Computed values

## AlB2-type TiB2, 2.5 GPa
PET-OMAD-S (machine-learned potential) results
bulk modulus K: 254 GPa
lab value: TiB2 (P6/mmm) at ambient pressure: bulk modulus 244 GPa

## VW3N4 [No. 187]
r2SCAN results
bulk modulus K: 384 GPa

## rock-salt TlCl
PBEsol results
bulk modulus K: 24 GPa
lab value: TlCl (cubic, Pm-3m): bulk modulus 23.6 GPa (single crystal, 293 K, from single-crystal elastic constants)

## RuCuAl [No. 107]
PBEsol results
bulk modulus K: 189 GPa

## ScP [Fm-3m], on the lattice of ScAs
PBE results
bulk modulus K: 66 GPa

## TaSi2C3 [No. 119]
LDA results
bulk modulus K: 218 GPa

## wurtzite GaN [No. 186], 3 GPa
PBEsol results
bulk modulus K: 203 GPa
lab value: GaN (wurtzite, P63mc) at ambient pressure: bulk modulus 210 GPa (300 K, adiabatic, from the measured elastic constants)

## AgPt [No. 164]
PBEsol results
bulk modulus K: 193 GPa

## AlBP2 [R3m]
PBEsol results
bulk modulus K: 108 GPa

## CaCd2P2 [P-3m1]
PBEsol results
bulk modulus K: 64 GPa

## L12 ScAl3
PBEsol results
bulk modulus K: 92 GPa
lab value: bulk modulus 91.5 GPa (L12 ordered cubic, 298 K)

## LaLuO3 [No. 187]
PBEsol results
bulk modulus K: 110 GPa

## rock-salt MgO
PBEsol results
bulk modulus K: 161 GPa
lab value: bulk modulus 162.8 GPa (periclase, 298 K, adiabatic, Voigt-Reuss-Hill average)

## RbLi3I4 [Pm-3m]
PBEsol results
bulk modulus K: 17 GPa

## NaZnAs [P4/nmm]
PET-OMAD-S (machine-learned potential) results
bulk modulus K: 40 GPa

## lonsdaleite Si, 8 GPa
PBEsol results
bulk modulus K: 126 GPa
lab value: Si (Fd-3m) at ambient pressure: bulk modulus 99 GPa (experimental reference value)

## PbSiGe2 [P-4m2]
LDA results
bulk modulus K: 61 GPa

## HfTaTi2N4 [No. 119]
PBEsol results
bulk modulus K: 307 GPa

## hcp Mg, 2 GPa
PET-OMAD-S (machine-learned potential) results
bulk modulus K: 43 GPa
lab value: Mg (P63/mmc) at ambient pressure: bulk modulus 34 GPa (polycrystal, 298 K, approximate)

## IrRhAl2 [No. 156]
PET-OMat-S (machine-learned potential) results
bulk modulus K: 157 GPa

## Rh [No. 225]
PBEsol results
bulk modulus K: 297 GPa
lab value: bulk modulus 282 GPa (298 K)

## Zr4CN3 [No. 221]
PBEsol results
bulk modulus K: 262 GPa

## BeZnS2 [P-4m2]
PBEsol results
bulk modulus K: 88 GPa

## zinc-blende CdTe [No. 216]
LDA results
bulk modulus K: 46 GPa
lab value: bulk modulus 43.7 GPa

## VGeSi [I4mm]
PBEsol results
bulk modulus K: 164 GPa

## rock-salt ScS, 5 GPa
PBEsol results
bulk modulus K: 132 GPa

## NiCuAl2 [No. 187]
PBEsol results
bulk modulus K: 137 GPa

## half-Heusler TiPdGe
PET-OMAD-S (machine-learned potential) results
bulk modulus K: 138 GPa

## half-Heusler LiCdN
LDA results
bulk modulus K: 109 GPa

## hcp Ru
PBEsol results
bulk modulus K: 351 GPa
lab value: bulk modulus 314 GPa (single crystal, 295 K)

## In2BP3 [No. 119]
PET-OMAD-S (machine-learned potential) results
bulk modulus K: 85 GPa

## cubic BaF2, 8 GPa
PET-OMAD-S (machine-learned potential) results
bulk modulus K: 97 GPa
lab value: BaF2 (cubic, Fm-3m) at ambient pressure: bulk modulus 57 GPa (polycrystal, 293 K)